hexagonal MoSiC2 (P63mc)
functional: DFT-r2SCAN
atomic volume: 10.3 Å3/atom

tetragonal AgHgCdInS4 (I-4)
functional: r2SCAN+rVV10
atomic volume: 24.8 Å3/atom

orthorhombic Cs2Cd3Te4 (Pnma)
functional: r2SCAN+rVV10
atomic volume: 38.3 Å3/atom
observed: Cs2Cd3Te4 (Ibam): volume = 37.08 Å³/atom (diffraction)

Ti3V5Al (Imm2)
functional: DFT-PBEsol
atomic volume: 14.3 Å3/atom